First-principles data

revM06 run on Al₃BN₂P₂ (space group Pm) finished: calculated smallest direct gap = 2.219 eV
B3LYP+SOC run on ScBS₃ (space group C2/m) finished: calculated smallest direct gap = 2.764 eV
LDA run on MgCu2SiS4 (space group Pmn21), +1.5% biaxial strain in the (001) plane finished: calculated smallest direct gap = 1.581 eV; vs measured: unstrained MgCu2SiS4 (orthorhombic, Pmn21): band gap = 3.2 eV
LDA run on lead(II) sulfide (space group P2₁/m) finished: calculated smallest direct gap = 0.455 eV; vs measured: PbS (rocksalt, Fm-3m): smallest direct gap = 0.41 eV (300 K)
PBEsol+D3 run on hexagonal zinc telluride (space group P6₃mc), under +2.25% shear between [0001] and [11̄00] finished: calculated smallest direct gap = 1.629 eV; vs measured: ZnTe (P63mc): band gap = 2.3 eV (nanostructure, micro-photoluminescence of single nanowires at room temperature)
DD-PBE0 run on BeCdO₂ (space group I4̄2d), uniaxial [100] strain of -2% finished: calculated smallest direct gap = 3.342 eV
TASK run on BFCl₂ (space group Cmcm), at 6 GPa finished: calculated smallest direct gap = 6.480 eV
B3PW91 run on CuAu-ordered copper gallium sulfide finished: calculated smallest direct gap = 2.042 eV; vs measured: CuGaS2 (chalcopyrite, I-42d): band gap = 2.38 eV (298 K)
HSEsol run on ZrFeRhGa (space group F-43m), +1.5% biaxial strain in the (001) plane, other dimensions held (remark: doubtful) finished: calculated smallest direct gap = 0.707 eV
optB86b-vdW run on Cd2Mg5Se7 (space group R3m) finished: calculated smallest direct gap = 1.596 eV
rVV10 run on WMo₃S₆Te₂ (space group P3m1), -1.2% biaxial strain parallel to (0001) finished: calculated smallest direct gap = 1.251 eV
r²SCAN+rVV10 run on Zr₂Pt₂AlSb (space group I4̄2d) finished: calculated smallest direct gap = 1.235 eV
B3PW91 run on BaPdO₃ (space group P6₃mc), uniaxial [112̄0] strain of -2.4% finished: calculated smallest direct gap = 3.752 eV
HISS+SOC run on CsK₃AuCl₃ (space group Pm3̄m), -1.5% biaxial strain parallel to (111) finished: calculated smallest direct gap = 4.524 eV
rMS-RPBEl run on CdPb₂Se₃ (space group P3̄m1), with the lattice vectors of MgPb₂Se₃ finished: calculated smallest direct gap = 0.693 eV
HSE run on Rb₂SF₄Cl₂ (space group I4/m) finished: calculated smallest direct gap = 3.094 eV, hole mass (harmonic mean over directions) = 2.198 m_e
GW (G0W0 from r²SCAN) run on Cd₅SSe₃Te (space group R3m) finished: calculated smallest direct gap = 0.881 eV
r²SCAN0 run on Mg₂Zn₃O₅ (space group Cm), with the lattice vectors of Cd₂Zn₃O₅ finished: calculated smallest direct gap = 3.960 eV; vs measured: Zn0.6Mg0.4O (alloy, wurtzite, P63mc): optical gap = 4.35 eV (film, 298 K, direct-gap plot, excitonic edge, barrier layer, optical transmittance)
r²SCANh run on KAgO₂ (space group C2/c) finished: calculated smallest direct gap = 2.725 eV
DD-r²SCANH run on Li4RaSb2 (space group R-3m) finished: calculated smallest direct gap = 1.869 eV
r²SCANh run on PbBiVO₅ (space group P1̄), at 7.5 GPa finished: calculated smallest direct gap = 3.758 eV
r²SCAN0 run on CsNaHgSe₂ (space group I4̄m2) finished: calculated smallest direct gap = 2.191 eV
HSE06@PBE run on NaYSe₂ (space group R3̄m), with the lattice vectors of NaInSe₂ finished: calculated smallest direct gap = 3.528 eV
HSE run on Pb₃Sn₂CdTe₆ (space group C2/m) finished: calculated smallest direct gap = 0.933 eV
HSE run on Pb₃Sn₃S₂Se₄ (space group P3̄m1), +2.25% uniaxial deformation along [11̄00], cell otherwise fixed finished: calculated smallest direct gap = 0.269 eV
rVV10 run on YGaI₄ (space group C2/m) finished: calculated smallest direct gap = 1.185 eV
LDA run on bismuth tungstate (space group Aea2), uniaxial [010] strain of -1.5% finished: calculated smallest direct gap = 2.087 eV
r²SCAN run on Mg₃BeSe₂Te₂ (space group R3m) finished: calculated smallest direct gap = 2.272 eV
vdW-DF-cx run on NaAlI4 (space group I-4) finished: calculated smallest direct gap = 3.714 eV
GW (G0W0 from HSE06) run on W₄SeTe₇ (space group Cm) finished: calculated smallest direct gap = 1.451 eV
PBEsol+D3(BJ) run on RbAgZnS₂ (space group C2/c) finished: calculated smallest direct gap = 1.035 eV; vs measured: RbAgZnS2 (alloy, I4/mmm): band gap = 2.05 eV (UV-vis diffuse reflectance)
HSE run on BaLiN (space group I4mm) finished: calculated smallest direct gap = 1.889 eV, hole mass (harmonic mean over directions) = 0.751 m_e